[GGA-PBEsol] monoclinic ordered Ge0.5Si0.5O2 in P21: lattice constant a = 4.999 Å, lattice constant b = 5.038 Å, lattice constant c = 7.037 Å, density = 3.087 g/cm³, β of the conventional cell = 90.21 °, shortest distance from Si to its first shell of neighbours = 1.619 Å
[r²SCAN] Nb3AlC2 in P63/mmc, -1% biaxial strain in the (0001) plane: lattice constant a = 3.085 Å, lattice constant c = 19.34 Å, density = 6.872 g/cm³, mean distance to the nearest neighbour = 2.301 Å, shortest distance from C to its first shell of neighbours = 2.179 Å, longest distance from C to its first shell of neighbours = 2.221 Å
[GGA-PBE] monoclinic Hf1 O6 Sn1 Sr2 in C2/m, at 1.5 GPa: lattice constant a = 10.00 Å, lattice constant b = 5.791 Å, lattice constant c = 5.814 Å, density = 6.883 g/cm³, mean distance to the nearest neighbour = 2.164 Å
[GGA-PBEsol] tetragonal Cu1 W1 in P4/mmm, (001) in-plane biaxial strain of -3%: lattice constant a = 2.540 Å, lattice constant c = 4.130 Å, density = 15.42 g/cm³, mean distance to the nearest neighbour = 2.540 Å, shortest distance from Cu to its first shell of neighbours = 2.540 Å, longest distance from Cu to its first shell of neighbours = 2.737 Å
[r2SCAN+D3(BJ)] Be4I5Br3 in P1, -0.5% biaxial strain in the (001) plane: lattice constant a = 6.887 Å, lattice constant b = 6.910 Å, lattice constant c = 8.362 Å, density = 3.958 g/cm³, mean distance to the nearest neighbour = 2.286 Å, shortest distance from Br to its first shell of neighbours = 2.191 Å
[GGA-PBEsol] rhombohedral Al1 As4 Ga6 P3 in R3m: lattice constant a = 3.937 Å, lattice constant c = 67.53 Å, density = 4.605 g/cm³, mean distance to the nearest neighbour = 2.395 Å
[GGA-PBE] cubic B1 Mn2 Mo3 Ni1 in Fd-3m: lattice constant a = 11.16 Å
[GGA-PBE] monoclinic Ag2 O7 P2 Pd1 in C2/c, (010) in-plane biaxial strain of +2%: lattice constant a = 16.82 Å, lattice constant b = 5.507 Å, lattice constant c = 8.796 Å, density = 4.714 g/cm³, mean distance to the nearest neighbour = 1.711 Å, shortest distance from O to its first shell of neighbours = 1.514 Å; vs experiment: Ag2 O7 P2 Pd1 (C2/c): a = 15.739, b = 5.718, c = 8.187 Å (single crystal, 293 K, single-crystal X-ray diffraction, on the paper's own axes)
[GGA-PBEsol] monoclinic ordered Sn1.5Ge1.5N4 in Pm, (001) in-plane biaxial strain of -1%: lattice constant a = 8.186 Å, lattice constant b = 3.210 Å, lattice constant c = 8.478 Å, density = 5.800 g/cm³, mean distance to the nearest neighbour = 1.892 Å, shortest distance from Ge to its first shell of neighbours = 1.825 Å
[r²SCAN] monoclinic Hf1 N6 Ti2 V3 in C2/m, +2% uniaxial deformation along [001]: lattice constant a = 9.813 Å, lattice constant b = 2.988 Å, lattice constant c = 8.659 Å, density = 7.383 g/cm³, mean distance to the nearest neighbour = 2.075 Å, shortest distance from Ti to its first shell of neighbours = 2.091 Å
[GGA-PBEsol] tetragonal O6 Sr2 Ti1 Zr1 in P4/mmm, at 2 GPa: lattice constant a = 5.633 Å, lattice constant c = 4.018 Å, density = 5.344 g/cm³, mean distance to the nearest neighbour = 2.130 Å, shortest distance from Sr to its first shell of neighbours = 2.816 Å, longest distance from Sr to its first shell of neighbours = 2.830 Å
[GGA-PBE] rhombohedral B1 C1 Nb1 V1 in R3m, +3% uniaxial deformation along [0001]: lattice constant a = 3.086 Å, lattice constant c = 15.65 Å, density = 6.434 g/cm³, mean distance to the nearest neighbour = 2.171 Å, shortest distance from C to its first shell of neighbours = 2.138 Å, longest distance from C to its first shell of neighbours = 2.222 Å
[r2SCAN+D3(BJ)] Mo3ReS8 in P-6m2: lattice constant a = 3.179 Å, lattice constant c = 24.44 Å, density = 5.670 g/cm³, mean distance to the nearest neighbour = 2.398 Å, shortest distance from Re to its first shell of neighbours = 2.382 Å, longest distance from Re to its first shell of neighbours = 2.382 Å
[GGA-PBEsol] Cu2ZnZrS4 in I-42m: lattice constant a = 5.433 Å, lattice constant c = 10.49 Å, density = 4.417 g/cm³, mean distance to the nearest neighbour = 2.304 Å, shortest distance from S to its first shell of neighbours = 2.281 Å, longest distance from S to its first shell of neighbours = 2.426 Å
[GGA-PBEsol] monoclinic ordered Zr0.25Ti0.75Si in Pm, (100) in-plane biaxial strain of +3%: lattice constant a = 8.189 Å, lattice constant b = 3.773 Å, lattice constant c = 8.564 Å, density = 4.525 g/cm³, mean distance to the nearest neighbour = 2.532 Å, shortest distance from Si to its first shell of neighbours = 2.427 Å
[r²SCAN] tetragonal Hg1 I4 Na2 in I-4, (001) in-plane biaxial strain of +1%: lattice constant a = 6.867 Å, lattice constant c = 13.02 Å, density = 4.080 g/cm³, mean distance to the nearest neighbour = 2.909 Å, shortest distance from Na to its first shell of neighbours = 3.064 Å, longest distance from Na to its first shell of neighbours = 3.093 Å
[PBE+D3(BJ)] 3R-niobium disulfide: lattice constant a = 3.301 Å, lattice constant c = 17.66 Å, density = 4.694 g/cm³, mean distance to the nearest neighbour = 2.464 Å; vs experiment: a = 3.3, c = 17.92 Å (3R), density 4.4 g/cm³ (rhombohedral, 298 K)
[PBE+D3(BJ)] trigonal Mo1 Se8 Ta2 W1 in P3m1, (0001) in-plane biaxial strain of -3%: lattice constant a = 3.253 Å, lattice constant c = 25.61 Å, density = 9.011 g/cm³, mean distance to the nearest neighbour = 2.545 Å, shortest distance from Ta to its first shell of neighbours = 2.564 Å, longest distance from Ta to its first shell of neighbours = 2.565 Å
[GGA-PBEsol] monoclinic Fe1 Mo1 Si2 in P21, (001) in-plane biaxial strain of -1%: lattice constant a = 4.606 Å, lattice constant b = 4.576 Å, lattice constant c = 4.733 Å, density = 6.924 g/cm³, mean distance to the nearest neighbour = 2.325 Å, shortest distance from Mo to its first shell of neighbours = 2.434 Å
[GGA-PBEsol] orthorhombic I2 Nb1 Se16 Ta3 in F222, -1% uniaxial deformation along [001]: lattice constant a = 12.77 Å, lattice constant b = 13.34 Å, lattice constant c = 13.24 Å, density = 6.339 g/cm³, mean distance to the nearest neighbour = 2.522 Å, shortest distance from Ta to its first shell of neighbours = 2.583 Å
[r²SCAN] Ag3CuAl8 in C222, -0.8% biaxial strain in the (001) plane: lattice constant a = 5.092 Å, lattice constant b = 8.600 Å, lattice constant c = 9.027 Å, density = 5.066 g/cm³, mean distance to the nearest neighbour = 2.607 Å, shortest distance from Ag to its first shell of neighbours = 2.546 Å
[LDA] monoclinic Co1 Ni2 Pd3 in C2/m: lattice constant a = 13.46 Å, lattice constant b = 2.627 Å, lattice constant c = 4.413 Å, density = 11.08 g/cm³, mean distance to the nearest neighbour = 2.554 Å, β of the conventional cell = 107.8 °
[PBE+D3(BJ)] WMoTe4 in P-6m2: lattice constant a = 3.497 Å, lattice constant c = 13.71 Å, density = 9.036 g/cm³, mean distance to the nearest neighbour = 2.720 Å
[GGA-PBE] tetragonal Mg2 Pb1 S5 Sn2 in I4/mmm, (001) in-plane biaxial strain of +2%: lattice constant a = 4.139 Å, lattice constant c = 27.82 Å, density = 4.555 g/cm³, mean distance to the nearest neighbour = 2.635 Å, shortest distance from Mg to its first shell of neighbours = 2.486 Å, longest distance from Mg to its first shell of neighbours = 2.928 Å
[GGA-PBE] YScV2O6 in P-3m1, spins ferromagnetic: lattice constant a = 3.363 Å, lattice constant c = 12.25 Å, density = 4.590 g/cm³, mean distance to the nearest neighbour = 2.023 Å
[GGA-PBE] tetragonal Ga1 Ni5 Zn4 in P4/m, -1.2% uniaxial deformation along [001]: lattice constant a = 6.657 Å, lattice constant c = 2.744 Å, density = 8.532 g/cm³, mean distance to the nearest neighbour = 2.493 Å, shortest distance from Ni to its first shell of neighbours = 2.477 Å, longest distance from Ni to its first shell of neighbours = 3.065 Å
[rev-vdW-DF2] trigonal Al4 In2 N5 Sb1 in P3m1, (0001) in-plane biaxial strain of -1%: lattice constant a = 3.174 Å, lattice constant c = 19.74 Å, density = 5.105 g/cm³, mean distance to the nearest neighbour = 2.024 Å, shortest distance from Sb to its first shell of neighbours = 2.759 Å, longest distance from Sb to its first shell of neighbours = 2.759 Å
[r²SCAN] orthorhombic Si8 Ta1 Ti6 Zr1 in Pmm2, at 8 GPa: lattice constant a = 3.605 Å, lattice constant b = 7.562 Å, lattice constant c = 8.367 Å, density = 5.708 g/cm³, mean distance to the nearest neighbour = 2.603 Å, shortest distance from Ti to its first shell of neighbours = 2.559 Å
[GGA-PBEsol] BaSrTi2S6 in P-6m2: lattice constant a = 6.581 Å, lattice constant c = 5.708 Å, density = 3.979 g/cm³, mean distance to the nearest neighbour = 2.584 Å
[r²SCAN] orthorhombic ordered Hf0.25Ti0.75O2 in Pmmm: lattice constant a = 3.034 Å, lattice constant b = 6.573 Å, lattice constant c = 6.596 Å, density = 5.683 g/cm³, mean distance to the nearest neighbour = 1.970 Å, shortest distance from Ti to its first shell of neighbours = 1.937 Å
[GGA-PBE] monoclinic Eu1 O2 Sr1 in P2/m: lattice constant a = 6.302 Å, lattice constant b = 3.623 Å, lattice constant c = 8.881 Å, density = 6.671 g/cm³, mean distance to the nearest neighbour = 2.546 Å, β of the conventional cell = 90.09 °
[LDA] GeSi2N4 in P21/m: lattice constant a = 7.691 Å, lattice constant b = 2.946 Å, lattice constant c = 7.722 Å, density = 4.036 g/cm³, mean distance to the nearest neighbour = 1.737 Å, β of the conventional cell = 119.6 °